{"formula": "AlBeRe3Si4", "sg": "C2", "xc": "DFT (r2SCAN)", "cell volume per atom [Å³/atom]": 13}
{"formula": "PtGeS", "sg": "Pca21", "xc": "DFT (r2SCAN)", "cell volume per atom [Å³/atom]": 17}
{"formula": "RbVTeO6", "sg": "Ima2", "xc": "r²SCAN+rVV10", "cell volume per atom [Å³/atom]": 14}
{"formula": "GaCa3N3", "sg": "Imm2", "xc": "DFT (r2SCAN)", "cell volume per atom [Å³/atom]": 16}
{"formula": "Sn2Cu4Sr", "sg": "I4/mcm", "xc": "DFT (r2SCAN)", "cell volume per atom [Å³/atom]": 18}
{"formula": "CoNiF6", "sg": "R-3", "xc": "r²SCAN+U", "cell volume per atom [Å³/atom]": 11}
{"formula": "ordered Hf0.5Ti0.5O2", "sg": "P-4m2", "xc": "DFT (r2SCAN)", "cell volume per atom [Å³/atom]": 10}
{"formula": "Zr4CON2", "sg": "Pmmm", "xc": "DFT-PBE", "cell volume per atom [Å³/atom]": 12}
{"formula": "Ni2HoBaO5", "sg": "P4/mmm", "xc": "DFT (r2SCAN)", "cell volume per atom [Å³/atom]": 12}
{"formula": "RuBe2", "sg": "Fd-3m", "xc": "DFT (r2SCAN)", "cell volume per atom [Å³/atom]": 10}
{"formula": "PdSb", "sg": "Pm-3m", "xc": "DFT (r2SCAN)", "cell volume per atom [Å³/atom]": 19, "experiment": "PdSb (P63/mmc): volume = 20.10 Å³/atom (diffraction)"}
{"formula": "As4S10", "sg": "I-43m", "case": "non-spin-polarized", "xc": "r²SCAN+rVV10", "cell volume per atom [Å³/atom]": 37}
{"formula": "In3MgAsTe4", "sg": "Cm", "xc": "DFT-PBE", "cell volume per atom [Å³/atom]": 36}
{"formula": "K2PtSb2", "sg": "Cmcm", "xc": "r²SCAN+rVV10", "cell volume per atom [Å³/atom]": 34}
{"formula": "Ga2GeSb2Te5", "sg": "P-3m1", "xc": "r²SCAN+rVV10", "cell volume per atom [Å³/atom]": 31}
{"formula": "BeCsH3", "sg": "Immm", "xc": "r²SCAN+rVV10", "cell volume per atom [Å³/atom]": 19}
{"formula": "NbSeBr", "sg": "R3m", "xc": "r²SCAN+D4", "cell volume per atom [Å³/atom]": 23}
{"formula": "Al2MgLa5", "sg": "Amm2", "xc": "DFT-PBEsol", "cell volume per atom [Å³/atom]": 28}
{"formula": "AgLu4C2I", "sg": "P-6m2", "xc": "r²SCAN+rVV10", "cell volume per atom [Å³/atom]": 20}
{"formula": "Bi2CuAc", "sg": "P4/nmm", "xc": "r²SCAN+rVV10", "cell volume per atom [Å³/atom]": 28}
{"formula": "TaHgS2", "sg": "P63/mmc", "xc": "DFT-PBEsol", "cell volume per atom [Å³/atom]": 21}
{"formula": "scheelite-type TcNaO4", "sg": "I41/a", "xc": "r²SCAN+rVV10", "cell volume per atom [Å³/atom]": 13}
{"formula": "RhSbS", "sg": "P213", "xc": "DFT (r2SCAN)", "cell volume per atom [Å³/atom]": 19}
{"formula": "NbYO4", "sg": "P2/c", "xc": "DFT (r2SCAN)", "cell volume per atom [Å³/atom]": 12, "experiment": "NbYO4 (C2/c): volume = 12.36 Å³/atom (diffraction)"}
{"formula": "Y2NPo", "sg": "R-3m", "xc": "r²SCAN+rVV10", "cell volume per atom [Å³/atom]": 22}
{"formula": "KLi2F3", "sg": "P-62m", "xc": "r²SCAN+rVV10", "cell volume per atom [Å³/atom]": 15}
{"formula": "SnTiZn2O6", "sg": "R3", "xc": "r²SCAN+rVV10", "cell volume per atom [Å³/atom]": 11}
{"formula": "BaNdO4B", "sg": "Pmc21", "xc": "DFT (r2SCAN)", "cell volume per atom [Å³/atom]": 15}
{"formula": "LaHgMo2O8", "sg": "P-1", "xc": "DFT (r2SCAN)", "cell volume per atom [Å³/atom]": 18}
{"formula": "W3O12B2", "sg": "P1", "xc": "DFT (r2SCAN)", "cell volume per atom [Å³/atom]": 15}
{"formula": "AgCa2NaAs2", "sg": "Pmc21", "xc": "hybrid DFT (HSE06)", "cell volume per atom [Å³/atom]": 23}
{"formula": "WNa4O5", "sg": "P-1", "xc": "DFT (r2SCAN)", "cell volume per atom [Å³/atom]": 12}